{"compound": "antiperovskite Sc3InN", "space_group": "Pm-3m", "system": "-0.5% biaxial strain in the (001) plane", "method": "DFT (PBEsol)", "average DOS within approximately ±0.2 eV of the Fermi level [states/eV per atom]": 0.457, "strain-induced change in total energy [meV per atom]": 0.782, "average of the two in-plane principal stresses (tension taken as positive) [GPa]": -1.340}
{"compound": "CoAuGe2", "space_group": "Pmn21", "system": "-4.5% uniaxial strain along [100]", "method": "DFT (PBE)", "longest Au–X distance (X = first-shell neighbor) [Å]": 3.221, "avg. transverse strain εT [%]": 2.051}
{"compound": "Ruddlesden-Popper Sr2TiO4", "space_group": "I4/mmm", "method": "DFT (PBE)", "softest optical mode frequency at q = 0 (negative if unstable) [cm^-1]": 102.2, "mean high-frequency relative permittivity": 4.999, "static refractive index n(0) averaged over directions": 2.236, "optical birefringence (extraordinary minus ordinary)": -0.074, "experimental value": "electronic permittivity = 4.5 (powder, infrared reflectivity fit)"}
{"compound": "SrMgNi4O8", "space_group": "I-4m2", "system": "no spin", "method": "PBEsol+U", "remark": "doubtful: it includes the strain energy of another functional's geometry", "energy with respect to the ferromagnetically initialized state [meV per Ni atom]": 524.5}
{"compound": "aluminum orthotantalate", "space_group": "P-4m2", "method": "DFT (PBE)", "calculated direct band gap [eV]": 3.039}
{"compound": "Pb2MgF6", "space_group": "P-3m1", "method": "HSE06@PBE", "calculated direct band gap [eV]": 6.108}
{"compound": "aluminum orthoniobate", "space_group": "P21/c", "system": "at 3 GPa", "method": "DFT (PBEsol)", "remark": "doubtful", "average electron effective mass [m_0]": 1.12}
{"compound": "NbNiSi", "space_group": "F-43m", "method": "DFT (PBE)", "average DOS within approximately ±0.2 eV of the Fermi level [states/eV per atom]": 0.953, "mean magnitude of the group velocity on the Fermi surface [10⁵ m/s]": 3.065}
{"compound": "Li3CuO3", "space_group": "P42/mnm", "method": "LDA+U", "mean atomic volume [A^3/atom]": 9.3}
{"compound": "Ti3VC2N2", "space_group": "R3m", "method": "DFT (r2SCAN)", "mean atomic volume [A^3/atom]": 9.6}
{"compound": "NaCl-type tin monoarsenide", "method": "DFT (PBE)", "remark": "doubtful", "average DOS within approximately ±0.2 eV of the Fermi level [states/eV per atom]": 0.332}
{"compound": "Si2CGe", "space_group": "P3m1", "system": "+2% biaxial strain in the (10-10) plane", "method": "PET-OMAD-S (machine-learned potential)", "strain-induced change in total energy [meV per atom]": 8.492, "average of the two in-plane principal stresses (tension taken as positive) [GPa]": 4.466}
{"compound": "InNaSe", "space_group": "P4/mmm", "method": "SevenNet-0 (machine-learned potential)", "mean atomic volume [A^3/atom]": 33.1}
{"compound": "Mg2CdZnO4", "space_group": "Pm", "system": "+2% biaxial strain in the (001) plane, other dimensions held", "method": "DFT (PBEsol)", "mean distance to the closest neighbouring atom [Å]": 2.017, "shortest Mg–neighbor distance in the first coordination shell [Å]": 1.955, "longest Mg–X distance (X = first-shell neighbor) [Å]": 2.041}
{"compound": "dimanganese phosphide", "space_group": "P-62m", "system": "no spin", "method": "DFT (r2SCAN)", "remark": "doubtful: the average over energy may be far from the value at the Fermi level itself, and can even change the other way", "average DOS within approximately ±0.2 eV of the Fermi level [states/eV per atom]": 0.971}
{"compound": "InAlZnO4", "space_group": "R3m", "method": "PBEsol+U", "calculated bandgap [eV]": 2.08}
{"compound": "RbLaS2", "space_group": "R-3m", "system": "-0.8% uniaxial strain along [0001]", "method": "MACE-MPA-0+D3(BJ) (machine-learned potential)", "strain-induced change in total energy [meV per atom]": 0.304, "uniaxial stress (tension positive) [GPa]": -0.406}
{"compound": "SnPtSe4", "system": "freestanding sheet, +2% biaxial strain in its plane", "method": "DFT (PBEsol)", "mean distance to the closest neighbouring atom [Å]": 2.552, "distance between the outermost atomic planes [Å]": 2.934, "shortest Sn–neighbor distance in the first coordination shell [Å]": 2.719, "longest Sn–X distance (X = first-shell neighbor) [Å]": 2.726}
{"compound": "TiNiSi2", "space_group": "P4/mmm", "method": "DFT (PBE)", "mean atomic volume [A^3/atom]": 12.8}
{"compound": "WSbI", "space_group": "P-6m2", "system": "on the lattice of WAsI", "method": "DFT (LDA)", "total density of states (TDOS) at EF [states/eV per atom]": 0.911}
{"compound": "Co2GeSi", "space_group": "P21/m", "method": "DFT (PBE)", "remark": "doubtful", "mean atomic volume [A^3/atom]": 12.5}
{"compound": "Sc2GaAlO6", "space_group": "R3", "method": "DFT (PBE)", "mean atomic volume [A^3/atom]": 10.6}
{"compound": "In5P2As2Sb", "space_group": "Imm2", "system": "+1.5% biaxial strain in the (001) plane", "method": "GFN1-xTB (tight binding)", "strain-induced change in total energy [meV per atom]": 1.940, "average of the two in-plane principal stresses (tension taken as positive) [GPa]": 0.728}
{"compound": "CdZn3S4", "space_group": "P-43m", "method": "r2SCAN0", "calculated bandgap [eV]": 4.04, "experimental value": "Cd0.25Zn0.75S (alloy, P63mc): band gap = 3.2 eV (film, optical absorption)"}
{"compound": "TaNbSe5", "space_group": "Cmcm", "system": "at 1 GPa", "method": "DFT (r2SCAN)", "cell parameter a [Å]": 9.613, "unit-cell edge length b [Å]": 11.67, "c lattice constant [Å]": 9.629, "theoretical density [g cm⁻³]": 4.113, "mean distance to the closest neighbouring atom [Å]": 2.422, "shortest Nb–neighbor distance in the first coordination shell [Å]": 2.383}
{"compound": "CoNbS4", "space_group": "P-6m2", "method": "PBE+D3(BJ)", "theoretical density [g cm⁻³]": 4.533, "mean distance to the closest neighbouring atom [Å]": 2.350, "cell parameter a [Å]": 3.272, "c lattice constant [Å]": 11.07, "average distance from the Co site to its 6 nearest neighbors [Å]": 2.239}
{"compound": "Ta2Co", "space_group": "I4/mcm", "method": "SevenNet-0 (machine-learned potential)", "mean atomic volume [A^3/atom]": 15.6, "experimental value": "volume = 15.49 Å³/atom (diffraction)"}
{"compound": "Mo2Pt3Pd", "space_group": "Pmm2", "system": "+1% biaxial strain in the (001) plane", "method": "PET-MAD-S 1.6 (machine-learned potential)", "strain-induced change in total energy [meV per atom]": 4.337, "average of the two in-plane principal stresses (tension taken as positive) [GPa]": 4.530}
{"compound": "TiTa", "space_group": "P3m1", "system": "at 6 GPa", "method": "DFT (PBEsol)", "volume change [%]": -3.474}
{"compound": "V2MoO8", "system": "freestanding sheet, +1% uniaxial strain along a shortest lattice vector", "method": "DFT (PBEsol)", "remark": "doubtful", "electron affinity [eV]": 7.18}
{"compound": "Hf2WMoN4", "space_group": "C2/m", "system": "at 4.5 GPa", "method": "DFT (r2SCAN)", "average DOS within approximately ±0.2 eV of the Fermi level [states/eV per atom]": 0.231}
{"compound": "BaPbHf2O6", "space_group": "Pmm2", "system": "+2.4% uniaxial strain along [001], other dimensions held", "method": "DFT (PBEsol)", "softest optical mode frequency at q = 0 (negative if unstable) [cm^-1]": 39.27, "mean high-frequency relative permittivity": 5.262, "static refractive index n(0) averaged over directions": 2.294}